DFT results

We ran DFT-r2SCAN on C<sub>2</sub>N<sub>3</sub>Ti<sub>8</sub> [C2/m] and found that its volume per atom is 11.8 Å3/atom.

We ran DFT-r2SCAN on PbSb2O6-type CaO<sub>6</sub>Sb<sub>2</sub> [P-31m] and found that its volume per atom is 13.4 Å3/atom. When it is measured, the volume is 13.27 Å³/atom (294 K, diffraction).

When Ba6RhN2 [C2/m] is calculated with r2SCAN+rVV10, the volume per atom is 37.1 Å3/atom.

We ran r2SCAN+rVV10 on InSb2Se4Br [C2/m] and found that its volume per atom is 27.7 Å3/atom. Experimentally, it has a volume of 27.35 Å³/atom (293 K, diffraction).